Simulation summary

Crystal	Symmetry	Case	Functional	Remark	Result	expt.
Al2B3N5	R3m	-	DFT (PBEsol)	-	calculated largest energy gap near the Fermi level 2.570 eV; calculated gap between the highest occupied and lowest unoccupied levels 2.570 eV	-
Mg2GaAl3O8	P1	-	DFT-LDA	-	calculated largest energy gap near the Fermi level 3.336 eV; calculated gap between the highest occupied and lowest unoccupied levels 3.336 eV	-
SiGeN2O	P21	-	HSE06@PBE	-	calculated largest energy gap near the Fermi level 5.378 eV; calculated gap between the highest occupied and lowest unoccupied levels 5.378 eV	-
Mg2ZnSTe2	P3m1	neutral interstitial oxygen atom (O_i), supercell of 24 atoms	HSE06@PBE	doubtful: a reported test of magnetic order or of stability may not show what is said of it	calculated largest energy gap near the Fermi level 2.087 eV; calculated gap between the highest occupied and lowest unoccupied levels 2.087 eV	-
CdZn3S2Se2	P3m1	-	revPBE	-	calculated largest energy gap near the Fermi level 0.800 eV; calculated gap between the highest occupied and lowest unoccupied levels 0.800 eV	-
2H-tungsten diselenide	-	neutral missing selenium atom (v_Se), supercell of 24 atoms	HSE06@PBE	-	calculated largest energy gap near the Fermi level 1.061 eV; calculated gap between the highest occupied and lowest unoccupied levels 1.061 eV	undoped WSe2 (P63/mmc): band gap = 1.2 eV (indirect)
TeSe	P3221	neutral Se vacancy, 24-atom cell	PBE+D3(BJ)	-	calculated largest energy gap near the Fermi level 0.228 eV; calculated gap between the highest occupied and lowest unoccupied levels 0.000 eV	undoped Se0.5Te0.5 (alloy, P3121): optical gap = 0.75 eV (approximate, nominal composition, optical absorption)
Na4SiGeO6	Cm	neutral Na vacancy (site 2 of 4), 24-atom cell	HSE06 hybrid DFT	-	calculated largest energy gap near the Fermi level 4.806 eV; calculated gap between the highest occupied and lowest unoccupied levels 0.304 eV; total magnetization of the cell 1 Bohr magnetons; maximum spin magnetic moment on a single atom 0.348 Bohr magnetons	-
Sc3Al2N5	R-3m	substitutional hafnium impurity at the scandium site (Hf_Sc) (site 1 of 2), doped with 11.1% hafnium	LAK	-	calculated largest energy gap near the Fermi level 1.011 eV; calculated gap between the highest occupied and lowest unoccupied levels 0.000 eV	-
CdInAlO4	R3m	neutral Al-on-In antisite, 28-atom cell	HSE06@PBE	-	calculated largest energy gap near the Fermi level 2.517 eV; calculated gap between the highest occupied and lowest unoccupied levels 2.517 eV	-
MoSeTe	P-6m2	(0001) biaxial strain, ε∥ = -0.75%	LAK	-	calculated largest energy gap near the Fermi level 0.614 eV; calculated gap between the highest occupied and lowest unoccupied levels 0.614 eV	-
W4Se5Te3	Pm	neutral Te vacancy (site 2 of 3), 24-atom cell	PBE0	-	calculated largest energy gap near the Fermi level 1.575 eV; calculated gap between the highest occupied and lowest unoccupied levels 1.575 eV	-
2H-MoSSe	P63mc	neutral Se-on-S antisite, under +1.5% of biaxial strain in the (0001) plane, 24-atom cell	DFT-LDA	-	calculated largest energy gap near the Fermi level 0.573 eV; calculated gap between the highest occupied and lowest unoccupied levels 0.573 eV	MoSSe (Janus 1H monolayer, P3m1): optical gap = 1.75 eV (monolayer, 77 K, photoluminescence)
HfZr2TiO8	P-42m	substitutional nitrogen impurity at the oxygen site (N_O) (3-fold site), doped with 6.25% nitrogen	DFT (PBE)	-	calculated largest energy gap near the Fermi level 1.888 eV; calculated gap between the highest occupied and lowest unoccupied levels 0.908 eV	-
SnGe2SiO8	Imm2	substitutional boron impurity at the germanium site (B_Ge) (site 2 of 2), doped with 25% boron	HSE03	-	calculated largest energy gap near the Fermi level 2.889 eV; calculated gap between the highest occupied and lowest unoccupied levels 0.271 eV; maximum spin magnetic moment on a single atom 0.313 Bohr magnetons	-
aluminum nitride	Cmc21	(10-10) biaxial strain, ε∥ = +3%	revPBE	-	calculated largest energy gap near the Fermi level 3.741 eV; calculated gap between the highest occupied and lowest unoccupied levels 3.741 eV	unstrained AlN (phase not stated): band gap = 6.2 eV (extrapolated to 0 K, Varshni fit)